First-principles data

Pt4Ni5 (100) (space group I4/mmm), 3.9 Å thin film
functional: HSE06
remark: doubtful: the cells may be in different spin or electronic states, so their differences needn't come from the stated change
net moment: 0.91 μB per atom

SnZrBr6 (space group R-3), (11-20) surface, 6.8 Å film
functional: HISS
electron affinity: 3.77 eV

OI-HfO2 (010), 5.0 Å thin film
functional: N12
theoretical smallest direct gap: 3.995 eV
measured: bulk HfO2 (monoclinic, P21/c): smallest direct gap = 5.61 eV (powder, 300 K, diffuse reflectance)

Mg4Co3IrSn4 (space group I-42m)
functional: vdW-DF-cx+SOC
remark: doubtful: it includes the strain energy of another functional's geometry
energy of mixing from MgCoSn and MgIrSn in the P4/nmm structure: 1.508 meV/atom

Ba2Cu2BiS5 (space group C2/m), (010) surface, 6.0 Å film
functional: r2SCAN
work function: 4.15 eV

Ag3Cu7 (space group P4/mmm)
functional: PET-OMAD-S (machine-learned potential)
energy of formation: 0.04 eV per atom

CoAgAl2 (space group I-4m2)
functional: r2SCAN
lattice constant a: 3.664 Å
lattice constant c: 8.162 Å
density: 6.690 g/cm³
mean distance to the nearest neighbour: 2.591 Å
shortest distance between two atoms: 2.591 Å

K2CuIrH6 (11-20) (space group P-3m1), 5.6 Å thin film
functional: HSE06
ionization potential: 4.13 eV